Calculated properties

Compound & Symmetry & System & Functional & Remark & Result & experimental value \\
\hline
BaTiS$_3$ & C2/m, monoclinic & - & DFT-PBEsol & - & ΔE$_f$ -1.8 eV/atom & - \\
SrZnS$_2$O$_8$ & P-3m1, trigonal & - & MACE-MPA-0 (machine-learned potential) & without LO-TO splitting & highest optical phonon frequency at Γ 1119 cm⁻¹ & - \\
delta-AuSn & P63/mmc & -0.5% uniaxial strain along [0001] & DFT-r2SCAN & - & average volume per atom 23 Å³ per atom & unstrained AuSn (P63/mmc): volume = 22.35 Å³/atom (diffraction) \\
OsPdBi & F-43m, cubic & - & DFT-HSE06 & - & mean density of states in a window of roughly ±0.2 eV centred on E$_F$ 0.444 states/eV per atom; mean magnitude of the group velocity on the Fermi surface 7.350 10⁵ m/s; G$_{Hill}$ 36.19 GPa; VRH-averaged elastic modulus E 100.8 GPa; elastic stiffness coefficient c$_{11}$ 192.7 GPa; elastic stiffness coefficient c$_{12}$ 137.2 GPa & - \\
MgBeSbH & P3m1, trigonal & - & DFT-PBEsol & - & lowest zone-centre optic mode frequency (negative when imaginary) 107.9 cm⁻¹ & - \\
SrMgAu$_2$ & P4/mmm, tetragonal & - & DFT (LDA) & doubtful & mean magnitude of the group velocity on the Fermi surface 6.752 10⁵ m/s & - \\
ordered Ba$_{0.5}$Ca$_{0.5}$Au & P4/mmm, tetragonal & - & DFT-PBEsol & - & bulk modulus B$_0$ 46 GPa & - \\
MgAg$_2$SiSe$_4$ & I-42m, tetragonal & - & DFT-HSE06 & - & calculated E$_g$^dir 1.835 eV & - \\
Pd$_4$ZnCuAl$_2$ & Cmmm, orthorhombic & - & HISS & - & average volume per atom 14 Å³ per atom & - \\
wurtzite CdS & P6$_3$mc, hexagonal & - & mBEEF & - & average volume per atom 26 Å³ per atom & volume = 25.12 Å³/atom (diffraction) \\
CrSi2 & Fddd & +1% biaxial strain in the (001) plane & GAM & - & strain energy 3.350 meV/atom; mean in-plane stress (negative in compression) 5.665 GPa & - \\
GaCl2Br & C2/m & - & rVV10 & - & lowest zone-centre optic mode frequency (negative when imaginary) 31.63 cm⁻¹ & - \\
MgHg$_2$WN$_4$ & I-42m, tetragonal & - & SOGGA & - & average volume per atom 15 Å³ per atom & - \\
ordered Sn$_{0.25}$Ge$_{0.125}$Si$_{0.625}$ & Cmm2, orthorhombic & - & DFT (LDA) & - & transverse sound velocity v$_t$ of the polycrystalline aggregate 3.499 km/s; θ$_D$ from elastic constants 407.1 K & - \\
LaNi$_2$Ag$_3$ & P6/mmm, hexagonal & - & DFT-HSE06 & - & calculated energy band gap 0.0 eV & - \\
Ag2CuAl3 & Pm & - & EAM (force field) & doubtful: it relaxed to a cell whose proportions differ from the given one's by over 8% & average volume per atom 16 Å³ per atom & - \\
wurtzite BeO & P63mc & - & DFT-r2SCAN & - & G$_{Hill}$ 164.7 GPa; VRH-averaged elastic modulus E 395.6 GPa; energy relative to the P42/mnm phase -14.77 meV/atom; polycrystalline Poisson's ratio ν (Hill average) 0.201; longitudinal acoustic velocity (polycrystalline average) 12.08 km/s & shear modulus = 162 GPa (bromellite, isotropic average), Young's modulus = 345 GPa, Poisson's ratio = 0.201 (isotropic average of measured elastic constants), longitudinal speed of sound = 12.157 km/s (wurtzite, 298 K, Hill average of single-crystal elastic constants, ultrasonic pulse) \\
Sr$_2$HgI$_4$ & R-3m, rhombohedral & - & r2SCAN+rVV10 & - & average volume per atom 45 Å³ per atom & - \\
Ba2LaNbO6 & C2/m & +2% uniaxial strain along [010], other dimensions held & DFT-PBEsol & - & strain energy 3.761 meV/atom; σ$_{uniaxial}$ (tensile > 0) 3.741 GPa & - \\
Zn2SiGeSe6 & R3 & +1.5% uniaxial strain along [0001], other dimensions held & r2SCAN+D3(BJ) & - & calculated E$_g$^dir 0.706 eV & - \\
B2 PdIn & - & biaxially strained by -1% in the (111) plane & DFT-r2SCAN & - & lowest zone-centre optic mode frequency (negative when imaginary) 132.9 cm⁻¹ & - \\
CsAlSe$_2$ & Ama2, orthorhombic & - & DFT-PBEsol & - & maximum zone-centre phonon frequency ω$_{max}$ of the modelled cell 437.9 cm⁻¹ & - \\
TiNI & P4/nmm, tetragonal & - & r2SCANh & - & calculated energy band gap 1.1 eV & - \\
β-Sn & I41/amd & +3% uniaxial strain along [110] & DFT-r2SCAN & - & calculated energy band gap 0.0 eV & unstrained Sn (I41/amd): band gap = 0 eV (a metal, no gap) \\
VNbC & R3m, rhombohedral & - & PET-OMAD-S (machine-learned potential) & - & lowest zone-centre optic mode frequency (negative when imaginary) 224.5 cm⁻¹ & - \\
geikielite (MgTiO$_3$) & R-3, rhombohedral & uniaxial strain ε = -3.6% along [1-100] & DFT-HSE06 & - & calculated E$_g$^dir 5.319 eV; strain energy 11.88 meV/atom; σ$_{uniaxial}$ (tensile > 0) -10.42 GPa & unstrained MgTiO3 (R-3): band gap = 3.7 eV (298 K) \\
ferroelectric LiTaO$_3$ & - & - & HISS & - & calculated energy band gap 6.3 eV & band gap = 4.53 eV (powder, diffuse reflectance) \\
ZnSiN$_2$ & I-42d, tetragonal & - & PET-MAD-S 1.6 (machine-learned potential) & - & ΔE$_f$ -1.0 eV/atom & - \\
HfTi2C2 & R-3m & - & DFT-PBEsol & - & ΔE$_f$ -0.8 eV/atom & - \\
MAX-phase Nb$_2$GaC & - & biaxially strained by +1.2% in the (11-20) plane & PET-MAD-S 1.6 (machine-learned potential) & - & strain energy 3.923 meV/atom; mean in-plane stress (negative in compression) 3.721 GPa & - \\
Ti$_3$Mn$_2$Fe & P4/mmm, tetragonal & biaxially strained by +3% in the (001) plane & LDA (VWN) & - & mean density of states in a window of roughly ±0.2 eV centred on E$_F$ 0.955 states/eV per atom; near-E$_F$ spin polarization -14.48 %; largest single-site spin moment (m$_{max}$) 0.507 μB & - \\
Zr$_2$VAl$_3$ & R-3m, rhombohedral & uniaxial strain ε = -1.2% along [0001] & PET-OMat-S (machine-learned potential) & - & lowest zone-centre optic mode frequency (negative when imaginary) 117.3 cm⁻¹ & - \\